Na2ZnGe (space group F-43m)
functional: PBEsol
volumetric mass density: 4.029 g/cm³
mean nearest-neighbour distance: 2.909 Å
unit-cell parameter a: 6.719 Å
⟨d_NN⟩ (Na site, 8-fold coordination): 2.909 Å

wurtzite cadmium telluride (space group P6₃mc)
functional: PBEsol
volumetric mass density: 5.821 g/cm³
mean nearest-neighbour distance: 2.811 Å
unit-cell parameter a: 4.585 Å
unit-cell parameter c: 7.521 Å
⟨d_NN⟩ (Cd site, 4-fold coordination): 2.812 Å
observed: density 5.9 g/cm³ (wurtzite, 300 K), a = 4.57, c = 7.47 Å (wurtzite, 298 K)

orthorhombic In₂GaN₃ (space group Immm)
functional: PBEsol
volumetric mass density: 8.155 g/cm³
mean nearest-neighbour distance: 2.204 Å
unit-cell parameter a: 3.179 Å
unit-cell parameter b: 4.554 Å
unit-cell parameter c: 9.603 Å
⟨d_NN⟩ (In site, 6-fold coordination): 2.297 Å

ZrCu2Zn (space group Fm-3m)
functional: PBEsol
volumetric mass density: 8.186 g/cm³
mean nearest-neighbour distance: 2.654 Å
unit-cell parameter a: 6.129 Å
⟨d_NN⟩ (Zn site, 8-fold coordination): 2.654 Å
observed: a = 6.18 Å (diffraction)

hexagonal Zr₂TaHfN₄ (space group P6̄m2)
functional: PBEsol
volumetric mass density: 10.98 g/cm³
mean nearest-neighbour distance: 2.228 Å
unit-cell parameter a: 3.092 Å
unit-cell parameter c: 10.92 Å
⟨d_NN⟩ (Hf site, 6-fold coordination): 2.238 Å

tetragonal AgAl₃ (space group I4/mmm)
functional: PBEsol
volumetric mass density: 4.767 g/cm³
mean nearest-neighbour distance: 2.854 Å
unit-cell parameter a: 4.038 Å
unit-cell parameter c: 8.067 Å
⟨d_NN⟩ (Ag site, 12-fold coordination): 2.854 Å

tetragonal TaGe₃ (space group I4/mmm)
functional: PBEsol
volumetric mass density: 9.869 g/cm³
mean nearest-neighbour distance: 2.721 Å
unit-cell parameter a: 3.849 Å
unit-cell parameter c: 9.062 Å
⟨d_NN⟩ (Ge site, 12-fold coordination): 2.889 Å

cubic ordered Mg₀.₂₅Cd₀.₇₅Te (space group P4̄3m)
functional: PBEsol
volumetric mass density: 5.323 g/cm³
mean nearest-neighbour distance: 2.796 Å
unit-cell parameter a: 6.479 Å
avg. distance from Cd to its 4 NNs: 2.812 Å
avg. distance from Mg to its 4 NNs: 2.786 Å

LaPbTe2 (space group P4/mmm)
functional: PBEsol
volumetric mass density: 7.456 g/cm³
mean nearest-neighbour distance: 3.214 Å
avg. distance from La to its 6 NNs: 3.223 Å
avg. distance from Pb to its 6 NNs: 3.223 Å

NbP (space group I41md)
functional: PBEsol
volumetric mass density: 6.621 g/cm³
mean nearest-neighbour distance: 2.517 Å
unit-cell parameter a: 3.319 Å
unit-cell parameter c: 11.28 Å
⟨d_NN⟩ (Nb site, 6-fold coordination): 2.521 Å
observed: density 6.54 g/cm³ (β, X-ray), a = 3.335, c = 11.379 Å (non-centrosymmetric tetragonal, 300 K, powder XRD)

antifluorite sodium telluride, ε_[001] = -2%, uniaxial
functional: PBEsol
volumetric mass density: 3.047 g/cm³
mean nearest-neighbour distance: 3.132 Å
shortest Te–X distance (X in the first shell): 3.132 Å
longest Te–neighbour distance in the first coordination sphere: 3.132 Å
average lateral strain: 0.561 %
observed: unstrained Na2Te (fluorite, Fm-3m): density 2.93 g/cm³ (X-ray)

tetragonal WTaCuAl₅ (space group P4/mmm)
functional: PBEsol
volumetric mass density: 7.865 g/cm³
mean nearest-neighbour distance: 2.662 Å
unit-cell parameter a: 3.764 Å
unit-cell parameter c: 8.392 Å
⟨d_NN⟩ (Ta site, 12-fold coordination): 2.744 Å